Benchmark for orthorhombic Cr2B

Density
- calculated, PBEsol: 6.96 g/cm³
- calculated, r2SCAN: 6.74 g/cm³
- calculated, PBE: 6.76 g/cm³
- lab: 6.53 g/cm³ (orthorhombic, calculated from the unit cell)

Band gap
- calculated, revTPSS: 0.00 eV
- calculated, HSE06: 0.00 eV
- calculated, TASK: 0.00 eV
- calculated, PBEsol: 0.00 eV
- calculated, SOGGA: 0.00 eV
- calculated, AM05: 0.00 eV
- calculated, PBE: 0.00 eV
- calculated, WC: 0.00 eV
- calculated, LDA: 0.00 eV
- calculated, MVS: 0.00 eV
- calculated, r2SCAN+rVV10: 0.00 eV
- calculated, PBEsol+DMFT: 0.00 eV
- calculated, r2SCAN: 0.00 eV
- calculated, HSEsol: 0.00 eV
- lab: 0 eV (a metal, no gap)